First-principles data

- L21 VRu2Si: HSEsol (remark: not the ground state) maximum atom-resolved spin moment 1.110 μB
- GeCu2O4 [Fddd, orthorhombic]: r²SCAN+D3(BJ)-ATM maximum atom-resolved spin moment 0.686 μB [experiment: GeCu2O4 (I41/amd): ordered moment = 0.89 μB (for Cu, 2 K, neutron powder diffraction)]
- nickel monoxide [R-3m, rhombohedral]: PBEsol+SOC maximum atom-resolved spin moment 1.259 μB, largest orbital moment magnitude on any atom 0.123 μB [experiment: ordered moment = 2 μB (rhombohedral, for Ni, neutron diffraction)]
- TiWS2Te2 [P-6m2, hexagonal], -2% axial strain in the [11-20] direction: rVV10 maximum atom-resolved spin moment 0.126 μB, strain energy 2.251 meV per atom, σ_uniaxial (tensile > 0) -1.525 GPa
- CeBr2I [Cmcm, orthorhombic], cell parameters taken from AcBr2I: HSE06 hybrid DFT maximum atom-resolved spin moment 0.986 μB
- RbCrSe2 [R3m, rhombohedral]: HSE06 hybrid DFT maximum atom-resolved spin moment 3.221 μB
- CuBrCl [P2/m, monoclinic]: r²SCAN+D3(BJ) maximum atom-resolved spin moment 0.560 μB
- manganese(II) metasilicate [Pmma, orthorhombic]: r2SCAN meta-GGA (remark: not the ground state) maximum atom-resolved spin moment 4.518 μB
- Sc2CrN3 [C2/m, monoclinic]: PBE0 (remark: doubtful: the cell isn't fully relaxed) maximum atom-resolved spin moment 2.665 μB
- NiMnCr4Se8 [F-43m]: r2SCAN meta-GGA (remark: doubtful) maximum atom-resolved spin moment 4.256 μB
- MnTe [Cmc21], -1.2% biaxial strain in the (100) plane: AM05+U maximum atom-resolved spin moment 4.444 μB [experiment: unstrained MnTe (NiAs type, P63/mmc): ordered moment = 5 μB (for Mn)]
- SrMn2Cl6 [P-31m, trigonal]: r²SCAN0 maximum atom-resolved spin moment 4.613 μB
- LiFeF6 [R-3, rhombohedral], [0001]–[11-20] shear strain: +1.8%: r2SCAN meta-GGA maximum atom-resolved spin moment 2.386 μB, strain energy 0.281 meV per atom, shearing stress 0.442 GPa
- CuC4N2H4Cl2 [C2/m, monoclinic], at p = 1.5 GPa: PBEsol+SOC maximum atom-resolved spin moment 0.511 μB, largest orbital moment magnitude on any atom 0.019 μB
- CuSnF6 [P-1, triclinic], [010] axis strained by -4.5%, remaining dimensions unchanged: r2SCAN meta-GGA maximum atom-resolved spin moment 0.816 μB, strain energy 3.769 meV per atom, σ_uniaxial (tensile > 0) -2.189 GPa
- K2MnCl4Br2 [I4/mmm, tetragonal], +1.2% (001) biaxial strain: HSE06 hybrid DFT maximum atom-resolved spin moment 3.324 μB, strain energy 0.482 meV per atom, mean in-plane stress (negative in compression) 0.202 GPa
- V6CuAu [Pm-3, cubic]: DFT (PBEsol) maximum atom-resolved spin moment 0.163 μB, ν_VRH 0.324, polycrystalline longitudinal sound velocity 5.930 km s⁻¹, polycrystalline shear wave velocity 3.026 km s⁻¹, Θ_D (elastic) 426.4 K
- WV2S5Te [Cm, monoclinic], cell parameters taken from WMo2S5Te: HISS maximum atom-resolved spin moment 1.438 μB
- NiZrF6 [Fm-3m], +1.5% biaxial strain in the (001) plane, other dimensions held: r2SCAN meta-GGA maximum atom-resolved spin moment 1.788 μB, strain energy 5.312 meV per atom, mean in-plane stress (negative in compression) 3.382 GPa
- NiSnF6 [R-3, rhombohedral], -1% axial strain in the [0001] direction: DFT-LDA maximum atom-resolved spin moment 1.677 μB, strain energy 0.210 meV per atom, σ_uniaxial (tensile > 0) -0.628 GPa
- VF2Cl2 [P2/c, monoclinic], at p = 4.5 GPa: MS1 maximum atom-resolved spin moment 1.045 μB
- copper chromium diselenide [R3m, rhombohedral]: r2SCAN meta-GGA maximum atom-resolved spin moment 3.075 μB
- Mg3Mn3Se4Te2 [P3m1, trigonal]: DFT-LDA (remark: not the ground state) maximum atom-resolved spin moment 4.809 μB
- magnetite (ferrosoferric oxide), at p = 5 GPa: r²SCAN+rVV10 (remark: doubtful: the run may have ended in a false, metastable or unconverged electronic or spin state) maximum atom-resolved spin moment 3.950 μB [experiment: Fe3O4 (Fd-3m) at ambient pressure: ordered moment = 3.6 μB (single crystal, for Fe, 298 K, B (octahedral) site, possibly 1.2% Ti, room temperature uncertain)]